Simulation summary

LDA run on CsRbCa2As2 (P4mm) finished: cell volume per atom = 33.3 Å3/atom
PBEsol run on Rb2TaCl6 (Fm-3m) finished: cell volume per atom = 27.4 Å3/atom
r²SCAN run on CsTlTe (P3m1) finished: cell volume per atom = 46.2 Å3/atom
Stillinger-Weber (force field) run on CdHg5Se2Te4 (Cm), at 2 GPa finished: cell volume per atom = 30.4 Å3/atom
r2SCAN+D4 run on K2InCl5 (C2) finished: cell volume per atom = 34.0 Å3/atom
r²SCAN run on In5P4Sb (Imm2), -1.2% equibiaxial strain in (100) finished: cell volume per atom = 27.0 Å3/atom
HISS run on Rb2MnI4 (I4/mmm) finished: cell volume per atom = 44.0 Å3/atom
r²SCAN run on CsCuS (Cmcm), under uniaxial strain of -1.2% in the [010] direction finished: cell volume per atom = 33.7 Å3/atom
r²SCAN run on CaZrF6 (C2/m) finished: cell volume per atom = 19.4 Å3/atom
rVV10 run on rhombohedral Bi2Te3 (R-3m), at 6 GPa finished: cell volume per atom = 32.0 Å3/atom [measured: Bi2Te3 (R-3m) at ambient pressure: volume = 33.87 Å³/atom (diffraction)]
optPBE-vdW run on Si3CGe2 (I-4m2), -1.2% uniaxial strain along [110] finished: cell volume per atom = 17.6 Å3/atom
r2SCAN+D3(BJ)+SOC run on Zn3PdAg (C2/c), at 5 GPa finished: cell volume per atom = 13.9 Å3/atom
LDA run on Rb2SeSO5 (P1) finished: cell volume per atom = 19.3 Å3/atom
PBEsol run on Ca2Mg3Zn (R-3m) finished: cell volume per atom = 25.3 Å3/atom
PBEsol run on CuAl3P2Se2 (P-4m2), +2% equibiaxial strain in (001) finished: cell volume per atom = 21.2 Å3/atom
GFN1-xTB (tight binding) run on Al3BP4 (Pmm2) finished: cell volume per atom = 19.0 Å3/atom
r²SCAN run on RbAlBiH (P3m1) finished: cell volume per atom = 28.2 Å3/atom
PBEsol run on face-centered cubic Sr finished: cell volume per atom = 51.9 Å3/atom [measured: volume = 56.32 Å³/atom (diffraction)]
PET-OMAD-S (machine-learned potential) run on AgCd2AlTe4 (I-42m), +3% biaxial strain in the (001) plane finished: cell volume per atom = 32.5 Å3/atom
r²SCAN run on CrRu5 (Cmmm) finished: cell volume per atom = 13.3 Å3/atom
PBEsol+D3 run on Al3PSb2 (I-4m2), at 1.5 GPa finished: cell volume per atom = 25.4 Å3/atom
r2SCAN-L run on TiTaSi (P4/nmm) finished: cell volume per atom = 16.6 Å3/atom
AM05 run on WAlS4 (P21/c) finished: cell volume per atom = 17.8 Å3/atom
r2SCAN+D3(BJ) run on ZrTa3SiGe3Te4 (Cm) finished: cell volume per atom = 21.9 Å3/atom
r²SCAN run on MgZrZn2 (Amm2) finished: cell volume per atom = 18.0 Å3/atom
AM05 run on TaRhRuCu (F-43m) finished: cell volume per atom = 13.9 Å3/atom
rev-vdW-DF2 run on ZnS (P6222) finished: cell volume per atom = 17.8 Å3/atom [measured: ZnS (10-layer polytype, P63mc): volume = 19.76 Å³/atom (diffraction)]
BEEF-vdW run on MnP-type NiSi (Pnma) finished: cell volume per atom = 12.3 Å3/atom [measured: volume = 12.09 Å³/atom (diffraction)]
r²SCAN run on Cd4SSe2Te (I-4) finished: cell volume per atom = 29.4 Å3/atom
LDA run on In3AlPAs3 (Pmm2), at 4 GPa finished: cell volume per atom = 23.9 Å3/atom
BEEF-vdW run on Cr3PtN (Pm-3m) finished: cell volume per atom = 11.3 Å3/atom
LDA run on Mg3Y3Zn2Al (P-62m) finished: cell volume per atom = 21.6 Å3/atom